{"compound": "alpha-CuSCN", "method": "MS2", "V/N [A^3/atom]": 16.2, "experiment": "volume = 16.53 Å³/atom (diffraction)"}
{"compound": "orthorhombic CuGeO₃", "space_group": "No. 51", "method": "PBE+D3", "m_spin(Cu) [μB]": 0.57}
{"compound": "scheelite-type CaMoO₄", "space_group": "No. 88", "method": "revPBE", "remark": "of the electrons alone, at long wavelengths", "real part of the refractive index": 1.93, "linear birefringence": 0.00165, "experiment": "refractive index = 1.974 (powellite, tetragonal, at 589 nm), size of the birefringence = 0.011 (powellite, at 589 nm)"}
{"compound": "w-InN", "method": "optB88-vdW", "bulk modulus K [GPa]": 125, "experiment": "bulk modulus = 144 GPa (wurtzite, X-ray diffraction)"}
{"compound": "KF", "space_group": "Fm-3m", "system": "on the r2SCAN structure", "method": "DD-RSH-CAM", "calculated smallest direct band-gap energy Eg,dir [eV]": 12.74, "experiment": "optical gap = 9.8 eV (lowest absorption peak)"}
{"compound": "alpha-InCl", "space_group": "P213", "method": "DFT (PBEsol)", "a-axis length [angstrom]": 12.057, "experiment": "a = 12.373 Å (β (yellow, cubic))"}
{"compound": "frankdicksonite (BaF₂)", "method": "r2SCAN+D3", "remark": "of the electrons alone, at long wavelengths", "real part of the refractive index": 1.51, "linear birefringence": 0.000, "experiment": "refractive index = 1.47 (at 800 nm)"}
{"compound": "cassiterite (SnO₂)", "system": "on the r2SCAN structure", "method": "r2SCAN with independent particles and G0W0's gap", "ion-clamped dielectric constant": 3.63, "experiment": "electronic permittivity = 4 (rutile, directional average)"}
{"compound": "CeVO4", "space_group": "I41/amd", "method": "B3LYP", "calculated smallest direct band-gap energy Eg,dir [eV]": 2.44, "experiment": "band gap = 1.8 eV (powder, diffuse reflectance)"}
{"compound": "orthorhombic NdGaO₃", "space_group": "No. 62", "method": "revPBE", "a-axis length [angstrom]": 5.665, "lattice parameter b [angstrom]": 7.854, "c-axis lattice parameter [angstrom]": 5.499, "experiment": "a = 3.841 Å (perovskite, pseudocubic lattice parameter, on the paper's own axes)"}
{"compound": "β-LiGaO₂", "method": "LAK", "E_form [eV/atom]": -2.27}
{"compound": "cubic K₂Te", "space_group": "No. 225", "method": "HSE06+D3", "V/N [A^3/atom]": 42.1, "experiment": "volume = 46.50 Å³/atom (diffraction)"}